When the (10-10) surface of delafossite CuInO2 (space group R-3m) (4.8 Å film) is calculated with PBEsol, the avg. NN distance r_NN is 1.870 Å, the distance between the top and bottom atomic planes of the slab is 4.431 Å and the minimum nearest-neighbour distance is 1.708 Å. We ran PBE on the (010) surface of Zr2NbMoC4 (space group C2/m) (4.8 Å film) and found that its surface energy γ is 2.94 J m⁻². We ran rev-vdW-DF2 on ordered GaTe0.5S0.5 (space group R3m) and found that its directionally averaged hole effective mass (harmonic mean) is 0.347 mₑ. We ran HSE06@PBE on an isolated sheet of ordered W0.5Mo0.5Se2 (space group Pmma) (3-layer) and found that its E_vac − E_VBM is 5.06 eV. We ran PBEsol on Ti2GaSi (space group Pmc2_1) (remark: doubtful: it includes the strain energy of another functional's geometry) and found that its formation enthalpy is -0.65 eV/atom. We ran PBEsol on a sheet of WMoTe4 and found that its electron affinity (EA) is 3.66 eV. We ran HSE06 on the (10-10) surface of wurtzite InN (space group P63mc) (9.3 Å film) and found that its E_vac − E_VBM is 5.70 eV. We ran revPBE on the neutral Vac_O defect in a sheet of LiOH (anhydrous lithium hydroxide) (supercell size: 24 atoms) (remark: doubtful) and found that its electron affinity (EA) is 1.60 eV. When the Cu_Zn defect (site 2 of 2) in ordered Mg0.4Zn0.6O (space group R-3m) (1-in-12 replacement) is calculated with PET-OMat-S (machine-learned potential), the energy of substitution is 1.91 eV. When the (110) surface of Mn2CoAu (space group P4/mmm) (4.2 Å film) is calculated with PBE (remark: not the ground state; doubtful), the electronic DOS in a window of about ±0.2 eV centered on the Fermi energy is 0.677 states/eV per atom and the spin polarization ratio near the Fermi energy is -19.62 %. When tetragonal strontium hafnium oxide(100) (space group I4/mcm) (slab thickness = 5.8 Å) is calculated with SCAN, the E_vac − E_VBM is 5.56 eV. When the (111) surface of LaB6 (lanthanum hexaboride) (space group Pm-3m) (slab thickness = 7.2 Å) is calculated with PET-OMat-S (machine-learned potential), the surface energy γ is 1.60 J m⁻². We ran LDA on ordered PtSSe0.6Te0.4 (space group Cm) and found that its electronic DOS in a window of about ±0.4 eV centered on the Fermi energy is 0.261 states/eV per atom. We ran r2SCAN on cubic Mo4GaSe8 (remark: doubtful: it includes the strain energy of another functional's geometry) and found that its formation enthalpy is -0.68 eV/atom. We ran PBEsol on the (010) surface of KAgO2 (space group P21/c) (5.6 Å film) and found that its E_vac − E_VBM is 4.28 eV. We ran PW91 on Al3PAs2(010) (space group Imm2) (slab thickness = 6.0 Å) and found that its E_vac − E_VBM is 5.61 eV. We ran PBEsol on the (11-20) surface of CoCu2 (space group P-3m1) (6.2 Å film) and found that its surface energy γ is 2.19 J m⁻². When Ni2Ag3 (space group C2/m) is calculated with PBEsol, the net magnetization is 0.09 μB/atom. When a (111)-oriented film of Fe (elemental iron) (thickness of about 8 Å, with substitution of the outermost Fe by Co) is calculated with WC, the electronic DOS in a window of about ±0.2 eV centered on the Fermi energy is 1.569 states/eV per atom, the spin polarization ratio near the Fermi energy is 10.31 % and the largest on-site spin moment is 1.482 μB. We ran r2SCAN on the Sb_Se defect (next to 3 Hg and 1 Zn) in ordered Hg0.5Zn0.5Se (space group P3m1) (1-in-16 replacement) (remark: doubtful: the moment doesn't fit the electron count, so bands are partly filled on this k-mesh) and found that its calculated occupied-unoccupied gap is 0.000 eV. We ran PBE on the (11-20) surface of RhGe (rhodium monogermanide) (space group P6_3mc) (slab thickness = 5.6 Å) and found that its work function is 4.32 eV. We ran PET-OMat-S (machine-learned potential) on ordered Ta0.5Nb0.5As0.5P0.5(100) (space group Imm2) (slab thickness = 8.4 Å) and found that its surface energy γ is 2.35 J m⁻². We ran PBE0 on InGa2P3 (space group P3m1) and found that its calculated widest band gap in the vicinity of the Fermi level is 2.642 eV and its calculated occupied-unoccupied gap is 2.642 eV. We ran PBE on GaB3As4 (space group P-43m) and found that its conduction-band effective mass is 0.26 mₑ. When ordered GeTe0.75S0.25 (space group Pm-3m) is calculated with PBEsol, the calculated energy band gap is 0.00 eV. We ran r²SCAN+D3(BJ)-ATM on ordered Zr0.25Hf0.75O2(100) (space group Cmmm) (slab thickness = 10.3 Å) and found that its E_vac − E_VBM is 7.21 eV. When CrCS(100) (space group Pmn2_1) (slab thickness = 4.3 Å) is calculated with HSEsol (remark: doubtful: this k-mesh is coarse for a metal), the E_vac − E_VBM is 5.17 eV. When the neutral Ge_Si defect in ordered RuGe0.75Si0.25 (space group R3) (vs. pure elements, 32 atoms/cell) is calculated with r2SCAN, the E_f is 0.69 eV. We ran PBE on delafossite PdCoO2(11-20) (space group R-3m) (slab thickness = 5.7 Å) and found that its work function is 4.83 eV. Experiment gives PdCoO2 (R-3m) a work function of 7.8 eV (single crystal, (0001) face, scanning tunnelling microscopy). When an isolated sheet of Pb3Bi2Sb4Te12 is calculated with PW91, the electron affinity (EA) is 4.39 eV. When a sheet of HfZr3S12 is calculated with PBEsol, the mixing energy relative to isostructural ZrS3 and HfS3 sheets is 0.082 meV atom⁻¹. When an isolated sheet of rhombohedral dibismuth triselenide (3-layer) is calculated with r²SCAN+D3(BJ), the E_vac − E_VBM is 5.67 eV.